Calculated properties

- tetragonal LaZnSi in I4₁md: DFT-HSE06 formation energy -0.7 eV/atom
- trigonal GaAlAs₂ in P3m1, under biaxial strain of +1.5% in the (0001) plane: PBEsol+D3(BJ) energy relative to the unstrained cell 5.181 meV/atom, mean in-plane stress, positive in tension 2.437 GPa
- hexagonal FePd₅ in P6̄2m: DFT (LDA) (remark: doubtful: it includes the strain energy of another functional's geometry) formation energy 0.0 eV/atom
- cubic Dy₄Ni₄BiSb₃ in P4̄3m: DFT-PBEsol net magnetic moment 1.6 μB/atom
- wurtzite SiC, uniaxial [11̄00] strain of +0.8%: DFT-PBEsol volume 10 Å³/atom; vs measured: unstrained SiC (P63mc): volume = 10.34 Å³/atom (diffraction)
- tetragonal WTiPd₄ in P4/mmm: DFT-HSE06 calculated band gap 0.0 eV
- Sr2NbO4 in I4/mmm: DFT-HSE06 lowest optical phonon at the zone centre (negative if imaginary) 90.04 cm⁻¹
- triclinic CsGaTe₂ in P1̄: DFT-r2SCAN calculated band gap 1.9 eV
- monoclinic LaHS₂ in P2₁/m, uniaxial [100] strain of -2%: DFT-r2SCAN energy relative to the unstrained cell 1.790 meV/atom, uniaxial stress, positive in tension -1.264 GPa
- trigonal SnGe in P3m1, under 3 GPa: DFT-HSE06 calculated band gap 0.0 eV
- orthorhombic CsIO₃ in Pmn2₁: DFT-HSE06 volume 21 Å³/atom; vs measured: CsIO3 (R3m): volume = 20.37 Å³/atom (296 K, diffraction)
- monoclinic CsKO₂Cl in Cm: DFT-r2SCAN volume 27 Å³/atom
- orthorhombic ScIn₂AlN₄ in Cmmm, uniaxial [001] strain of -2%: DFT (LDA) volume 11 Å³/atom
- monoclinic Cs₂SrSn₂SeS₃ in Cm: DFT-r2SCAN calculated band gap 1.2 eV
- tetragonal Sr₅S₄Te in I4/m: DFT-r2SCAN formation energy -2.4 eV/atom
- tetragonal K₂MgCdSb₂ in P4̄m2: WC volume 31 Å³/atom
- Ga5N3PAs in Imm2: DFT-r2SCAN lowest optical phonon at the zone centre (negative if imaginary) 69.39 cm⁻¹
- rhombohedral RuAuBi₂O₆ in R3: DFT-PBEsol density 9.618 g/cm³, mean distance to the nearest neighbour 2.053 Å, lattice constant a 5.790 Å, lattice constant c 14.49 Å, mean distance from the Au site to its 3 nearest neighbours 2.184 Å
- monoclinic Fr₂MnCdBrCl₅ in Cm: SCAN+rVV10 (remark: doubtful: it includes the strain energy of another functional's geometry) formation energy -1.8 eV/atom
- orthorhombic ZrSn₂ in Fddd: optB86b-vdW density of states within about 0.2 eV of the Fermi level 0.365 states/eV per atom
- cubic GeF₄ in I4̄3m: r²SCAN+rVV10 volume 14 Å³/atom; vs measured: volume = 16.50 Å³/atom (diffraction)
- orthorhombic TaZrSi in Fmmm: DFT-PBEsol (remark: doubtful: it relaxed to a cell whose proportions differ from the given one's by over 8%; without LO-TO splitting) highest zone-center phonon frequency 396 cm-1
- monoclinic IrSnTe in P2₁/c, at the lattice parameters of IrSnSe: DFT-HSE06 calculated smallest direct gap 1.186 eV
- monoclinic NaSr₂AcTeSe₃ in Pm: DFT-PBEsol bulk modulus 41 GPa